Computed values

DFT (PBE) predicts that bismuth(III) telluride in Fddd, no. 70 has an atomic volume of 38.5 Å3/atom. Experimentally, Bi2Te3 (R-3m) has a volume of 33.87 Å³/atom (diffraction).
r2SCAN+U gives Sc2Cr3O12 in R32 an atomic volume of 17.2 Å3/atom.
r2SCAN meta-GGA predicts that LiMnF3 in R3c, no. 161 has an enthalpy of formation of -2.99 eV atom⁻¹.
r2SCAN+rVV10 gives TcSb2 in Pnnm, no. 58 a largest site-resolved magnetic moment of 0.78 μ_B, a μ0M of 0.17 T, an abs(P(EF)) of 62 % and an energy gain of the FM state over the most stable alternative spin configuration of 26 meV per magnetic atom.
r2SCAN meta-GGA predicts that MgMn2ZnGe2 in P4mm has an enthalpy of formation of -0.17 eV atom⁻¹.
r2SCAN meta-GGA gives Rh2Si in P-62m, no. 189 a magnetization M of 0.00 μB per atom.
HSE06 hybrid DFT predicts that CsLa2CuSe4 in Cmcm, no. 63 has a theoretical VBM–CBM gap of 1.79 eV.
r2SCAN meta-GGA predicts that TiAl3-type Pd3In has a bulk modulus B0 of 161 GPa.
r2SCAN meta-GGA gives URuGa5 in P4/mmm, no. 123 an atomic volume of 18.1 Å3/atom.
r2SCAN+U gives Rb2CoPdF6 in P4/mmm, no. 123 a theoretical VBM–CBM gap of 1.93 eV.
r2SCAN meta-GGA predicts that NaReGe4 in I4/mcm has a shear modulus of 35 GPa and an E of 88 GPa.
r2SCAN+rVV10 predicts that KAgO2 in C2/m, no. 12 has an enthalpy of formation of -0.81 eV atom⁻¹.
DFT (PBEsol) gives tolbachite (CuCl2) in C2/m a bandwidth W of the frontier d states of 0.80 eV, a largest hopping integral in the frontier d bands of 0.117 eV, a dimensionality of the strong-hopping network of 2 and an on-site energy spread within the frontier d manifold of 0.00 eV.
r2SCAN+U predicts that Na2Cr3Si2O8 in P4 has an enthalpy of formation of -2.19 eV atom⁻¹.
r2SCAN meta-GGA predicts that ScMoO3 in R-3, no. 148 has an atomic volume of 11.7 Å3/atom.
r2SCAN meta-GGA predicts that D022 HfAl3 in I4/mmm has a ρ of 6.33 g/cm³, a decomposition energy (negative if stable) of 14 meV/atom, a cohesion energy of 4.71 eV atom⁻¹ and a density of states at the Fermi level of 0.29 per eV per atom.
r2SCAN linear response, Monte Carlo gives Li2ReO3 in C2/c a linear-response Néel temperature TN of 561 K.
r2SCAN+rVV10 gives BiSbPoS2 in P21/c, no. 14 a theoretical minimum vertical gap between the valence and conduction bands of 1.20 eV.
r2SCAN+rVV10 gives TlLuSb2O8 in Imm2, no. 44 a bulk modulus B0 of 177 GPa.
r2SCAN+rVV10 gives RbCdAs in P-6m2, no. 187 a ρ of 4.76 g/cm³, a decomposition energy (negative if stable) of 38 meV/atom and a cohesion energy of 2.24 eV atom⁻¹.
r2SCAN meta-GGA gives Cu2GaBSe4 in I-4, no. 82 an enthalpy of formation of -0.37 eV atom⁻¹.
r2SCAN meta-GGA gives Li2CoSe2 in Ibam an atomic volume of 20.4 Å3/atom.
r2SCAN+rVV10 gives KBaSb in P63/mmc an atomic volume of 38.2 Å3/atom.
r2SCAN+rVV10 predicts that FeSeI in Pmn21, no. 31 has a largest site-resolved magnetic moment of 3.47 μ_B, a μ0M of 0.00 T and an energy gain of the FM state over the most stable alternative spin configuration of -355.2 meV per magnetic atom.
r2SCAN meta-GGA gives SrPb3 in R-3m, no. 166 a magnetization M of 0.00 μB per atom.
HSE06 hybrid DFT gives Hf2TiN4 in Imma a theoretical VBM–CBM gap of 1.52 eV.
r2SCAN+rVV10 gives CsHgSbSe3 in Cmc21 a magnetization M of 0.00 μB per atom.
r2SCAN+rVV10 predicts that Co3Mn2O6(OH)4 in Cm, no. 8 has a magnetization M of 0.00 μB per atom.
r2SCAN meta-GGA gives LuCo3Ni2 in P6/mmm, no. 191 a largest site-resolved magnetic moment of 1.87 μ_B, a μ0M of 0.86 T, an abs(P(EF)) of 66 % and an energy gain of the FM state over the most stable alternative spin configuration of 42 meV per magnetic atom.
HSE06 hybrid DFT predicts that KLi2PS4 in I-42m, no. 121 has a theoretical VBM–CBM gap of 3.58 eV.
r2SCAN+U gives lithium cobalt silicate in Pna21, no. 33 a ρ of 3.34 g/cm³ and a decomposition energy (negative if stable) of -33 meV/atom.
r2SCAN+U predicts that AgCoF3 in C2/c, no. 15 has a ρ of 5.94 g/cm³ and a decomposition energy (negative if stable) of -8 meV/atom.